DFT results

compound & space group & case & theory & remark & result & lab value \\
\hline
NbMo3S8 & - & neutral Mo vacancy (site 3 of 3) in a sheet, 36-atom cell, from the pure elements & PET-OMat-S (machine-learned potential) & - & defect formation energy 6.27 eV & - \\
NiPt & P2/m & - & HSE & - & theoretical band gap 0.00 eV & Pt0.5Ni0.5 (alloy, disordered fcc, Fm-3m): band gap 0 eV (a metal, no gap) \\
Co1 O6 Pt2 & - & thin film exposing the (10-10) face, film thickness ~13 Å, plane indexed on the ordered lattice, S replacing the outermost O atoms & r²SCAN & - & density of states within about 0.2 eV of the Fermi level 0.288 states/eV per atom; spin polarisation near the Fermi level -91.08 %; largest spin moment on one atom 2.868 μB & - \\
Bi1 In1 S2 & - & thin film exposing the (100) face, film thickness ~12 Å, plane indexed on the ordered lattice, O replacing the outermost S atoms & HSE & - & theoretical band gap 0.00 eV & - \\
tetragonal Cr1 Pd14 Te1 & P4/mmm, No. 123 & neutral Cr on the Pd site (CrPd) (site 4 of 5), 32-atom host supercell & SOGGA & - & density of states within about 0.4 eV of the Fermi level 1.158 states/eV per atom; spin polarisation near the Fermi level 23.25 %; net spin moment of the cell 8.829 μB; largest spin moment on one atom 2.871 μB & - \\
orthorhombic B1 Cu1 Sc1 & Cmcm, No. 63 & neutral vacant B site (VB), 30-site supercell, all Δμ = 0 relative to the elemental phases & r²SCAN+rVV10 & doubtful: it includes the strain energy of another functional's geometry & defect formation energy 2.71 eV & - \\
hexagonal Ca1 Sn1 Zn1 (10-10) surface & P63mc, No. 186 & d_slab = 16.0 Å & v2-sregTM & - & density of states within about 0.2 eV of the Fermi level 0.371 states/eV per atom & - \\
orthorhombic Al1 N2 Y1 & Pna21, No. 33 & Pb at the Y position (PbY), site fraction 1/8 & GGA-PBEsol & - & net spin moment of the cell 0.926 μB; largest spin moment on one atom 0.188 μB & - \\
orthorhombic Al6 As5 P1 & C222, No. 21 & - & M06 & - & theoretical widest gap near the Fermi level 2.869 eV; theoretical gap between filled and empty levels 2.869 eV & - \\
tetragonal In1 Ni3 (100) surface & I4/mmm, No. 139 & d_slab = 5.7 Å & BEEF-vdW & - & theoretical band gap 0.00 eV & bulk In1 Ni3 (P63/mmc): band gap 0 eV (a metal, no gap) \\
rhombohedral Co3 Cu5 & R-3m, No. 166 & - & GGA-PBEsol & - & energy of formation 0.11 eV per atom & - \\
tetragonal Ag2 La1 Pd5 (100) surface & I4/mmm, No. 139 & d_slab = 4.2 Å & GGA-PBEsol & - & work function 4.12 eV & - \\
monoclinic Al4 Pt7 Sn1 & Cm, No. 8 & intermediate defect pair & CHGNet 0.3.0 (machine-learned potential) & - & interaction energy of the pair (negative for attraction) -0.135 eV & - \\
monoclinic Hf1 Pt1 Se2 Te2 & Cm, No. 8 & two-dimensional crystal, layer count 2 & r²SCAN+D3(BJ) & doubtful & ionization potential 5.05 eV & - \\
HfVGe & P4/nmm & - & PET-OMAD-S (machine-learned potential) & - & energy of formation -0.67 eV per atom & - \\
orthorhombic Nb1 Pd4 Pt1 & Cmmm, No. 65 & - & GGA-PBEsol & - & bulk modulus 223 GPa & - \\
tetragonal B1 Rh3 Sn1 (100) surface & I4/mcm, No. 140 & d_slab = 8.6 Å & r²SCAN+SOC & - & density of states within about 0.2 eV of the Fermi level 0.442 states/eV per atom & - \\
monoclinic Cd2 S5 Sn3 & C2/m, No. 12 & - & GGA-PBEsol & - & volume 22.2 Å³ per atom & - \\
Ca2 O4 V1 & - & thin film exposing the (010) face, ~14 Å thick, indexed on the ordered crystal's axes & HSE12s & - & theoretical band gap 4.08 eV & - \\
Ga7FeN & I4mm & - & GGA-PBEsol & - & density 6.666 g/cm³; mean distance to the nearest neighbour 2.252 Å; lattice constant a 6.772 Å; lattice constant c 6.061 Å; mean distance from Fe to its nearest neighbour 1.870 Å; mean distance from Ga to its nearest neighbour 2.362 Å & - \\
orthorhombic Co9 Nb1 Ta1 W1 & Amm2, No. 38 & neutral W on the Co site (WCo) (next to 8 Co, 2 Nb, 1 Ta and 1 W), 24-atom host supercell & r²SCAN & - & mean outward shift of the defect site's first shell of neighbours 0.052 Å; largest shift of a host atom 0.107 Å & - \\
paramontroseite VO2 & - & Nb at the vanadium position (Nb_V), site fraction 1/8 & HSE & - & substitution energy -1.23 eV & - \\
monoclinic Ag3 Rb1 Se2 & C2/m, No. 12 & - & HSE & - & theoretical widest gap near the Fermi level 0.823 eV; theoretical gap between filled and empty levels 0.823 eV & - \\
hexagonal Al1 C1 O1 Y1 (11-20) surface & P63mc, No. 186 & d_slab = 5.1 Å & N12-SX & - & theoretical smallest direct gap 1.374 eV & - \\